We ran DFT-HSE06 on rhombohedral In2Al2P3As (space group R3m) (+3% biaxial strain in the (0001) plane) and found that its volume per atom is 24.7 Å³/atom.

We ran rVV10 on AlB2-type NbB2 (space group P6/mmm) and found that its volume per atom is 9.4 Å³/atom.

We ran r²SCAN+D3(BJ) on orthorhombic PtNO2F6 (space group Cmmm) and found that its volume per atom is 12.7 Å³/atom.

We ran DFT (LDA) on cubic Ba2ScTiO6 (space group Fm-3m) and found that its volume per atom is 13.0 Å³/atom.

When Li2Ga2S3Se (space group C2) is calculated with DFT-r2SCAN, the volume per atom is 20.8 Å³/atom.

We ran DFT-PBEsol on monoclinic Sr2Sb2O2S3 (space group C2/m) (+1.2% biaxial strain in the (001) plane) and found that its volume per atom is 21.6 Å³/atom.

When Ti6InBi (space group P-6m2) is calculated with SCAN+rVV10, the volume per atom is 18.0 Å³/atom.

We ran DFT-HSE06 on orthorhombic Sc3PS2 (space group Immm) and found that its volume per atom is 17.9 Å³/atom.

We ran PET-MAD-S 1.6 (machine-learned potential) on triclinic InGaAlBAs3N (space group P1) and found that its volume per atom is 18.0 Å³/atom.

When TiMoRu (space group P4/nmm) is calculated with DFT-PBEsol, the volume per atom is 14.6 Å³/atom.

When cubic MgZn3O4 (space group P-43m) (-3% uniaxial strain along [001]) is calculated with rigid-ion Morse (force field), the volume per atom is 11.7 Å³/atom.

When trigonal PbRu2O6 (space group P-31m) is calculated with DFT-HSE06, the volume per atom is 13.3 Å³/atom.

We ran PET-MAD-S 1.6 (machine-learned potential) on monoclinic gallium(III) sulfide (space group Cc) (at 2 GPa) and found that its volume per atom is 20.9 Å³/atom. When Ga2S3 (Cc) at ambient pressure is measured, the volume is 21.34 Å³/atom (294 K, diffraction).

When ScGe (space group Cmcm) (+1.6% biaxial strain in the (001) plane) is calculated with PET-MAD-S 1.6 (machine-learned potential), the volume per atom is 19.6 Å³/atom.

We ran DFT-PBEsol on tetragonal Ta3Sc2Zn (space group P4/mmm) and found that its volume per atom is 18.2 Å³/atom.

When orthorhombic Ba2Zn4AlGaGe2 (space group Amm2) is calculated with DFT-r2SCAN, the volume per atom is 21.8 Å³/atom.

When tetragonal In5P4Sb (space group I-4m2) is calculated with DFT-r2SCAN, the volume per atom is 27.5 Å³/atom.

When tetragonal Ba2Ca2SbTe2Cl (space group I4/mmm) is calculated with mBEEF, the volume per atom is 38.6 Å³/atom.

We ran r²SCAN+SOC on orthorhombic Mg6La4LiAg (space group Fmm2) and found that its volume per atom is 27.4 Å³/atom.

We ran PET-OMat-S (machine-learned potential) on triclinic NaAgHgGeSSe3 (space group P1) (+1% biaxial strain in the (010) plane) and found that its volume per atom is 27.8 Å³/atom.

We ran DFT-PBEsol on orthorhombic Mg3Rh2Au (space group Cmmm) and found that its volume per atom is 15.3 Å³/atom.

We ran DFT-PBEsol on orthorhombic YCo2Ge2 (space group Fmmm) and found that its volume per atom is 15.2 Å³/atom.

When Li2InAlSe4 (space group I-4) is calculated with r²SCAN+D4, the volume per atom is 24.4 Å³/atom.

When MgBeZn2Te4 (space group R3m) (-2.4% biaxial strain in the (10-10) plane) is calculated with DFT-PBEsol, the volume per atom is 26.9 Å³/atom.